BiTaO$_{5}$ (space group #9) / r²SCAN / volumetric mass density: 8.75 g cm⁻³ / ΔE vs. competing phases: 168 meV/atom / cohesion energy: 5.37 eV atom⁻¹
Bi$_{2}$MnSnS$_{6}$ (space group #12) / r2SCAN+rVV10 / volumetric mass density: 5.46 g cm⁻³ / ΔE vs. competing phases: 30 meV/atom / cohesion energy: 3.62 eV atom⁻¹
V4MnNiIrSn (space group P4/nmm) / r²SCAN / mean atomic volume: 14.1 Å³ per atom
ScInN2 (space group R-3m) / r²SCAN / heat of formation: -1.02 eV atom⁻¹
Mn$_{4}$As$_{2}$HBr (space group #115) / HSE / mean AM spin splitting at the HSE06 level: 0.458 eV
FeSi$_{3}$P$_{5}$ (space group #1) / r2SCAN+rVV10 / heat of formation: -0.18 eV atom⁻¹
Y$_{4}$ZrSi (space group #12) / r²SCAN / magnetic moment: 0.01 μ_B/atom
CsMoN$_{2}$ (space group #227) / r²SCAN / modulus of rigidity: 31 GPa / E-modulus: 85 GPa
La4O5 (space group P-3m1) / r²SCAN / mean atomic volume: 18.4 Å³ per atom
Zr$_{3}$Nb$_{2}$Ge$_{3}$ (space group #100) / r²SCAN / modulus of rigidity: 92 GPa / E-modulus: 228 GPa
Cu$_{2}$Bi (space group #225) / r2SCAN+rVV10 / mean atomic volume: 19.6 Å³ per atom
Sr$_{2}$Al$_{2}$O$_{5}$ (space group #61) / r²SCAN / volumetric mass density: 4.18 g cm⁻³ / ΔE vs. competing phases: 18 meV/atom / cohesion energy: 6.02 eV atom⁻¹
RuWO$_{6}$ (space group #10) / r2SCAN+rVV10 / heat of formation: -1.49 eV atom⁻¹
FePd6Au (space group C2/m) / r²SCAN / highest magnetic moment on any atom: 3.59 μ_B / saturation magnetisation μ_0M_s: 0.48 T / Fermi-level spin polarization magnitude: 46 % / energy of the lowest non-ferromagnetic order relative to the ferromagnetic state: 19 meV per magnetic atom
Ni$_{2}$FeNbO$_{6}$ (space group #146) / r2SCAN+U / modulus of rigidity: 77 GPa / E-modulus: 203 GPa
Cu$_{4}$In$_{2}$GaAlS$_{8}$ (space group #81) / r²SCAN / volumetric mass density: 4.39 g cm⁻³ / ΔE vs. competing phases: 4 meV/atom / cohesion energy: 3.89 eV atom⁻¹
Fe2WO6 (space group Cmc21) / r2SCAN+U / incompressibility: 46 GPa
Ge$_{4}$Se$_{3}$S (space group #31) / r2SCANh / calculated energy band gap: 1.33 eV [measured: GeS0.25Se0.75 (alloy, Pnma): band gap 1.27 eV (nanostructure, diffuse reflectance)]
MnGa (space group Pmma) / r²SCAN / mean atomic volume: 14.2 Å³ per atom
GaAlGeO$_{5}$ (space group #2), no spin / r2SCAN+U / mean atomic volume: 10.1 Å³ per atom
LiScSn (space group F-43m), (210) surface / r²SCAN (remark: perhaps lowered by a distortion) / surface energy per unit area: 0.69 J/m²
rock-salt SnTe (space group #225) / r2SCAN+rVV10 / incompressibility: 47 GPa [measured: bulk modulus 37.8 GPa (isotropic average of measured elastic constants)]
TiMn$_{3}$RuP$_{4}$ (space group #12) / r2SCAN+rVV10 / mean atomic volume: 14.2 Å³ per atom
MnNiGe (space group #216) / r²SCAN / highest magnetic moment on any atom: 3.54 μ_B / saturation magnetisation μ_0M_s: 0.91 T / Fermi-level spin polarization magnitude: 11 % / energy of the lowest non-ferromagnetic order relative to the ferromagnetic state: 116 meV per magnetic atom